According to WC, the (110) surface of chalcopyrite CdGeP2 (I-42d) (8.1 Å film) has an E_vac − E_VBM of 5.4 eV. According to GGA-PBE, the (110) surface of rutile TiO2 (P42/mnm) (13.1 Å film) has an E_vac − E_VBM of 7.4 eV. When it is measured, the ionisation energy is 8.2 eV ((110) face). At the DFT-LDA level, the tetragonal Al2As3Ga3Sb2 (100) surface (I-4m2) (film thickness 8.4 Å) shows an E_vac − E_VBM of 4.9 eV. At the GGA-PBEsol level, the tetragonal AlInN5Sc3 (110) surface (I4mm) (film thickness 6.7 Å) shows an E_vac − E_VBM of 3.9 eV. According to r²SCAN, the (100) surface of AgInSe2 (P4/nmm) (3.9 Å film) has an E_vac − E_VBM of 4.5 eV. According to HSE06+D3(BJ), a 2D sheet of monoclinic BiBr6Sb (C2) (1-layer) has an E_vac − E_VBM of 7.4 eV. At the GGA-PBE level, a 2D sheet of orthorhombic MoO6W (Pmn21) (2-layer slab) shows an E_vac − E_VBM of 8.8 eV. At the PW91 level, the (110) surface of chalcopyrite CuGaSe2 (I-42d) (7.9 Å film) shows an E_vac − E_VBM of 5.1 eV. According to HSE, the tetragonal As5Ga4In (100) surface (I-4) (film thickness 4.6 Å) has an E_vac − E_VBM of 5.0 eV. At the r²SCAN level, the trigonal GaInSb2 (11-20) surface (P3m1) (film thickness 8.9 Å) shows an E_vac − E_VBM of 5.0 eV. According to HSE06@PBE, the trigonal GeSeSn2Te2 (11-20) surface (P3m1) (film thickness 4.3 Å) has an E_vac − E_VBM of 5.0 eV. According to GGA-PBE, the tetragonal InN5Sc2Y2 (110) surface (I4/mmm) (film thickness 7.1 Å) has an E_vac − E_VBM of 3.5 eV. At the MS2 level, the monoclinic BRbSe3 (010) surface (P21/c) (film thickness 6.1 Å) shows an E_vac − E_VBM of 4.0 eV. According to LAK, a 2D sheet of rhombohedral BiSbSnTe4 (R3m) (2-layer slab) (remark: doubtful) has an E_vac − E_VBM of 4.7 eV. At the r²SCAN+D3(BJ) level, the (100) surface of SrBiO2Cl (Cmcm) (8.5 Å film) shows an E_vac − E_VBM of 6.0 eV. According to DFT-LDA, a sheet of TiSn2S6 (C2/m) (2 layers) has an E_vac − E_VBM of 6.5 eV. According to r²SCAN+D3(BJ), a (11-20) film of GaAlAs2 (about 10 Å thick ({110} on the underlying cubic axes)) has an E_vac − E_VBM of 5.4 eV. According to DFT-LDA, the monoclinic Sb4Se3Te3 (010) surface (Cm) (film thickness 4.1 Å) has an E_vac − E_VBM of 5.0 eV. According to WC, the cubic cadmium(II) selenide (110) surface (F-43m) (film thickness 11.0 Å) has an E_vac − E_VBM of 5.7 eV. In experiments on CdSe (phase not stated), the ionisation energy is 6.62 eV (single crystal, (110) face, 1x1 surface). According to PBE0@PBE, the rhombohedral AlAs2B (11-20) surface (R3m) (film thickness 3.7 Å) has an E_vac − E_VBM of 6.3 eV. At the PBE0@PBE level, the orthorhombic HInO2 (100) surface (Pmn21) (film thickness 4.9 Å) shows an E_vac − E_VBM of 7.8 eV. At the SCAN level, a 2D sheet of BiSb3Se2Te4 shows an E_vac − E_VBM of 5.1 eV. According to HSE06@PBE, the orthorhombic AsBInP (100) surface (Pmn21) (film thickness 5.5 Å) has an E_vac − E_VBM of 5.5 eV. According to HSE, the monoclinic BiNa2O4Sb (100) surface (C2) (film thickness 14.7 Å) has an E_vac − E_VBM of 6.2 eV.